Computed values

PBEsol predicts that the Sc_Zr defect (site 1 of 2) in a sheet of HfZr2TaS8 (1-in-4 replacement) has a lattice constant a of 6.163 Å, a lattice constant b of 7.099 Å, a height between the outermost atoms of 2.953 Å, a mean distance from the doped site to its 6 nearest neighbours of 2.551 Å and a change in area per atom of 1.010 %.

r2SCAN gives the Cd_Au defect (2-fold site) in Au2PbP2 [Cmcm] (1-in-12 replacement) a lattice constant a of 3.273 Å, a lattice constant b of 11.55 Å, a lattice constant c of 11.27 Å, a mean distance from the doped site to its 2 nearest neighbours of 2.537 Å and a change in volume per atom of 0.867 %.

PBE predicts that the Mg_Cu defect in cuprite (Cu2O) (Mg doping level: 25%) has a lattice constant a of 4.409 Å, a mean distance from the doped site to its 2 nearest neighbours of 1.946 Å and a change in volume per atom of 7.132 %.

PBE predicts that ZrCS [C2/m] has a lattice constant a of 8.039 Å, a lattice constant b of 3.595 Å, a lattice constant c of 6.762 Å, a density of 4.907 g/cm³, a mean distance to the nearest neighbour of 1.918 Å and a β of the conventional cell of 110.4 °.

PBE predicts that the Ge_Ga defect in InGaN2 [R3m] (1-in-7 replacement) has a lattice constant a of 3.401 Å, a lattice constant c of 16.77 Å, a mean distance from the doped site to its 4 nearest neighbours of 1.955 Å and a change in volume per atom of 0.756 %.

PBE gives Ge3Si [P-4m2] a lattice constant a of 4.020 Å and a lattice constant c of 5.687 Å.

PBEsol predicts that YNaOS [P3m1] has a lattice constant a of 4.262 Å, a lattice constant c of 6.326 Å, a density of 2.670 g/cm³, a mean distance to the nearest neighbour of 2.261 Å and a shortest distance between two atoms of 1.936 Å.

PBE gives orthorhombic ZnAs a lattice constant a of 5.736 Å, a lattice constant b of 7.325 Å, a lattice constant c of 7.637 Å, a density of 5.808 g/cm³, a mean distance to the nearest neighbour of 2.478 Å and a shortest distance between two atoms of 2.462 Å. In experiments on it, a = 5.677, b = 7.28, c = 7.559 Å (X-ray diffraction, on the paper's own axes).

PBEsol gives Ga5P3As2 [Cm] a lattice constant a of 6.767 Å, a lattice constant b of 3.907 Å and a lattice constant c of 16.11 Å.

PBEsol predicts that the Ru_Co defect (next to 9 Co and 3 Pd) in Co5Pd [R32] (1-in-20 replacement) has a lattice constant a of 4.390 Å, a lattice constant c of 12.19 Å, a mean distance from the doped site to its 12 nearest neighbours of 2.543 Å and a change in volume per atom of 1.383 %.

PBEsol predicts that the Ge_Ga defect (site 2 of 2) in InGaAs2 [Cm] (Ge doping level: 12.5%) has a lattice constant a of 13.80 Å, a lattice constant b of 4.176 Å, a lattice constant c of 7.236 Å, a mean distance from the doped site to its 4 nearest neighbours of 2.511 Å and a change in volume per atom of 0.915 %.

PBEsol predicts that the Pb_Sc defect in h-ScN (1-in-16 replacement) has a lattice constant a of 3.714 Å, a lattice constant c of 4.491 Å, a mean distance from the doped site to its 5 nearest neighbours of 2.324 Å and a change in volume per atom of 2.130 %.

PBEsol predicts that TiAuAg2 [P4/mmm] has a lattice constant a of 3.363 Å, a lattice constant c of 5.918 Å, a density of 11.42 g/cm³, a mean distance to the nearest neighbour of 2.800 Å and a shortest distance between two atoms of 2.799 Å.

r2SCAN predicts that HfTi7Si8 [Pm] has a lattice constant a of 8.241 Å, a lattice constant b of 3.653 Å and a lattice constant c of 8.278 Å.

PBEsol predicts that the Cd_Sb defect in Pt2Bi3Sb [R-3] (1-in-4 replacement) has a lattice constant a of 9.311 Å, a lattice constant c of 11.82 Å, a mean distance from the doped site to its 4 nearest neighbours of 2.855 Å and a change in volume per atom of 0.270 %.

rev-vdW-DF2 gives MoSeTe [P63mc] a lattice constant a of 3.418 Å and a lattice constant c of 13.50 Å.